Computed values

According to GGA-PBE, NbV3In2B (space group Fd-3m) has a highest spin moment of any atom of 0.000 μ_B.
At the r2SCAN meta-GGA level, RbTl2CrF6 (space group Fm-3m) shows a highest spin moment of any atom of 2.870 μ_B.
At the GGA-PBE level, Li3Fe3NbO8 (space group R-3m) (+1.5% uniaxial strain along [0001], other dimensions held) shows a highest spin moment of any atom of 3.866 μ_B, a strain energy per atom of 0.743 meV/atom and a σ (uniaxial, tension positive) of 1.950 GPa.
According to r2SCAN meta-GGA, Ba4Mg3CoF16 (space group Cm) has a highest spin moment of any atom of 2.770 μ_B.
According to DFT-LDA, MnAlO3 (space group P-1) has a highest spin moment of any atom of 3.756 μ_B.
According to LDA+U, CrBO3 (space group R-3c) has a highest spin moment of any atom of 2.848 μ_B.
At the r2SCAN meta-GGA level, RbK2Fe2F7 (space group I4/mmm) shows a highest spin moment of any atom of 3.670 μ_B.
At the HSE03 level, R-phase BiFeO3 (remark: not the ground state) shows a highest spin moment of any atom of 4.220 μ_B. Experiment gives BiFeO3 (R3c) an ordered moment of 3.75 μB (R3c, for Fe).
According to GGA-PBEsol, BaMn2Bi2 (space group I4/mmm) (+3.6% biaxial strain in the (100) plane, other dimensions held) has a highest spin moment of any atom of 3.808 μ_B, a strain energy per atom of 18.50 meV/atom and an average in-plane stress (tensile positive) of 2.961 GPa. As measured, BaMn2Bi2 (I4/mmm) has an ordered moment of 3.83 μB (for Mn, at 4 K, by neutron diffraction, on a single crystal).
At the DFT-LDA level, La2InFeO6 (space group R-3) shows a highest spin moment of any atom of 4.089 μ_B.
At the MS2 level, Mn2Sb2O5 (space group P-3m1) (at 4.5 GPa) shows a highest spin moment of any atom of 4.474 μ_B.
According to LAK, LiMnO2 (space group Pmmn) has a highest spin moment of any atom of 3.615 μ_B. Experimentally, it has an ordered moment of 3.69 μB (for Mn, at 11 K, by neutron diffraction, on a powder).
According to HSEsol, ordered MnSe0.5Te0.5 (space group C222) (+2% uniaxial strain along [001]) has a highest spin moment of any atom of 4.255 μ_B.
At the GGA-PBEsol level, KCrAs2O7 (space group C2) (-4.5% biaxial strain in the (001) plane, other dimensions held) shows a highest spin moment of any atom of 2.736 μ_B, a strain energy per atom of 30.88 meV/atom and an average in-plane stress (tensile positive) of -6.222 GPa.
According to GGA-PBE, Ru2Co2Cu3Al7 (space group P4mm) (at 3 GPa) (remark: doubtful) has a highest spin moment of any atom of 0.277 μ_B.
According to GGA-PBEsol, Zr2VRu3Si3 (space group Amm2) (-4.5% uniaxial strain along [100], other dimensions held) (remark: doubtful) has a highest spin moment of any atom of 0.202 μ_B.
According to GGA-PBE, Y3VB7 (space group Cmcm) has a highest spin moment of any atom of 0.000 μ_B.
At the PBE+U level, K2Fe2As2O9 (space group P-1) shows a highest spin moment of any atom of 4.190 μ_B.
At the GGA-PBEsol level, CoZn2O3 (space group Cm) shows a highest spin moment of any atom of 2.375 μ_B.
At the r2SCAN meta-GGA level, MnSe (space group Fm-3m) (remark: not the ground state) shows a highest spin moment of any atom of 4.515 μ_B.
At the DFT-LDA level, IrMn (space group P4/mmm) (+1.5% uniaxial strain along [110]) (remark: doubtful) shows a highest spin moment of any atom of 0.782 μ_B.
According to PBE+U, MnAs2O6 (space group P-31m) (-2.4% uniaxial strain along [11-20]) has a highest spin moment of any atom of 4.554 μ_B.
According to r2SCAN meta-GGA, Li2MnPtO4 (space group P2/c) has a highest spin moment of any atom of 4.500 μ_B.
According to r2SCAN meta-GGA, Rb3LiV2O7 (space group C2221) has a highest spin moment of any atom of 0.000 μ_B.
At the PBE+U level, NaSr2Fe3O6 (space group Fmmm) shows a highest spin moment of any atom of 3.680 μ_B.
At the GGA-PBE level, Cr4Ir7Sn6 (space group Im-3m) shows a highest spin moment of any atom of 3.370 μ_B.
According to r2SCAN meta-GGA, LiBiCr2O6 (space group Cmm2) has a highest spin moment of any atom of 2.080 μ_B.
At the r2SCAN meta-GGA level, Fe2NiF6 (space group P42/mnm) shows a highest spin moment of any atom of 3.690 μ_B.
At the optB88-vdW level, AgCrO2 (space group C2/m) (-3% biaxial strain in the (100) plane, other dimensions held) shows a highest spin moment of any atom of 2.520 μ_B.
According to HSE06 hybrid DFT, HfMoN2F2 (space group P-4m2) has a highest spin moment of any atom of 1.804 μ_B.
According to GGA-PBE, MgCuZn4O6 (space group P3m1) (on the lattice of MgCdZn4O6) has a highest spin moment of any atom of 0.350 μ_B.
According to PBE+U, K2Cr8O17 (space group C2/m) has a highest spin moment of any atom of 2.560 μ_B.